DFT results

rubidium hexafluorobromate (R-3m), -1.5% (10-10) biaxial strain / WC (remark: without LO-TO splitting) / highest zone-center phonon: 537 cm-1 [observed: unstrained RbBrF6 (R-3): highest zone-centre phonon 564 cm⁻¹ (powder, Raman spectroscopy at room temperature)]